Simulation summary

KBiS2 (potassium bismuth sulfide) (space group #123), (110) surface plane, t_film = 17.8 Å; GGA-PBE; theoretical smallest direct gap 0.152 eV; vs experiment: bulk KBiS2 (alloy, Fm-3m): band gap = 1.23 eV (diffuse reflectance)
Hf5AlN8 (hafnium aluminum nitride) (space group #119), far configuration; vdW-DF-C09 (remark: doubtful: the moment doesn't fit the electron count, so bands are partly filled on this k-mesh); net spin moment of the cell 1.649 μB; largest spin moment on one atom 0.115 μB
NbWSSe3 (space group #156), vanadium substituting for W, 1 of 4 replaced; r²SCAN+D3(BJ); substitution energy -0.3 eV
RuPtPd4Bi6 intermetallic (space group #148); AM05; volume 22 Å³ per atom